First-principles data

r2SCAN gives Fe4NiPt5 [P4/mmm, tetragonal] an ωp of 6.48 eV, a root-mean-square Fermi velocity of 5.26 ×10⁵ m/s, an electrical resistivity times electron MFP of 8.02 ×10⁻¹⁶ Ω m², a smallest intraband plasma frequency of 5.53 eV, a maximum Drude plasma frequency of 6.91 eV and a ρλ product along the best axis of 6.38 ×10⁻¹⁶ Ω m².
r2SCAN predicts that Hf3Ni2Ir [Cmmm, orthorhombic] has a cell volume per atom of 16 A^3/atom.
GW (G0W0 from r²SCAN) gives YInO3 [P63cm] a calculated min. direct gap of 4.34 eV, a VBM quasiparticle weight Z of 0.76, a Z factor at the conduction band edge of 0.83, a calculated Eg^SOC of 4.00 eV and a calculated minimum vertical band gap in the presence of SOC of 4.32 eV. In the lab, it shows a band gap of 3.8 eV (powder, diffuse reflectance edge).
r2SCAN gives CaLaCuAl [F-43m, cubic] a CIE L* of 80, a colour parameter a* of -4, a CIELAB b* of -3 and a C* of 5.
r²SCAN+rVV10 predicts that Nb2NiSe4S2 [C2/m, monoclinic] has an average interband ε₂ between 800 and 2500 nm of 7.2.
r2SCAN predicts that Cu(PF6)F [Imma] has an elastic constant C44 of 13.3 GPa, an elastic constant C55 of 15.5 GPa and an elastic constant C66 of 7.8 GPa.
r2SCAN gives Fe4Pd15Pt [P4/mmm, tetragonal] a formation energy per atom of -0.1 eV atom⁻¹.
HSE06 gives Na3Pb2NpS6 [C2/m] a calculated min. direct gap of 1.31 eV.
HSE06 predicts that SrGaTeO5 [C2/c, monoclinic] has a calculated Eg^SOC of 0.00 eV.
r²SCAN+rVV10 shifted to the HSE06 gap gives C16H14N4NiO6S4 [P-1] a calculated onset–gap separation (E_onset − E_gap) of 0.00 eV, a direct absorption onset at α = 10 μm⁻¹ of 2.66 eV, an absorption coefficient at 589 nm from direct transitions of 0.00 per μm and a maximum theoretical PV efficiency for a 0.5-micrometer-thick absorber (direct absorption only) of 13.7 %.
r2SCAN gives InTa4S8 [P63/mmc] a cell volume per atom of 24 A^3/atom.
r²SCAN+rVV10 predicts that TiBi [P4/nmm, tetragonal] has a wavelength of the dip in reflectivity of 520 nm and a reflectance at the local minimum of the reflection spectrum of 45 %.